DFT results

## FrBeCl3 [C2/m]
r²SCAN+rVV10 results
volume: 28.7 Å³/atom

## C9H9BrCuN5 [P-1]
r²SCAN+rVV10 results
volume: 10.5 Å³/atom

## K2PaTe3 [C2/m, #12]
r²SCAN+rVV10 results
volume: 37.8 Å³/atom

## Hf3Ti4TaN8 [R-3m, #166]
r²SCAN results
volume: 10.5 Å³/atom

## Ce2UP3 [P-3m1, #164]
r²SCAN+rVV10 results
volume: 24.6 Å³/atom

## Cs6TiS4 [P6_3mc, #186]
r²SCAN+rVV10 results
volume: 37.9 Å³/atom

## (NH4)2Si(NH3)S3·2NH3 [P-1]
r²SCAN+rVV10 results
volume: 9.9 Å³/atom
experimental value: volume = 10.36 Å³/atom (123 K, diffraction)

## Mg5Au [P-62m, #189]
r²SCAN results
volume: 19.9 Å³/atom

## AgAlSe2 [P3m1, #156]
r²SCAN results
volume: 21.4 Å³/atom
experimental value: AgAlSe2 (I-42d): volume = 23.83 Å³/atom (diffraction)

## C9H9N3O4 [P-1]
r²SCAN+rVV10 results
volume: 9.5 Å³/atom

## Cs3BaPb2Cl9 [P-3m1, #164]
r²SCAN+rVV10 results
volume: 38.0 Å³/atom

## YSc5Ru4 [P4/mmm, #123]
r²SCAN results
volume: 18.8 Å³/atom